Computed values

OFR2 gives Li2MoF6 (space group P312) (-1.5% biaxial strain in the (0001) plane) an average volume per atom of 10.8 Å^3/atom. Experiment gives unstrained Li2MoF6 (P42/mnm) a volume of 11.21 Å³/atom (diffraction).

r2SCAN+D3(BJ) gives selenium (space group C2/m) an average volume per atom of 27.2 Å^3/atom. When Se (P21/c) is measured, the volume is 29.81 Å³/atom (299 K, diffraction).

r2SCAN0 gives ferroelectric thiourea (CH4N2S) (at 4 GPa) a calculated energy band gap of 5.18 eV.

r2SCAN gives CuMgKS2 (space group P2/c) a CBM effective mass of 0.76 m0.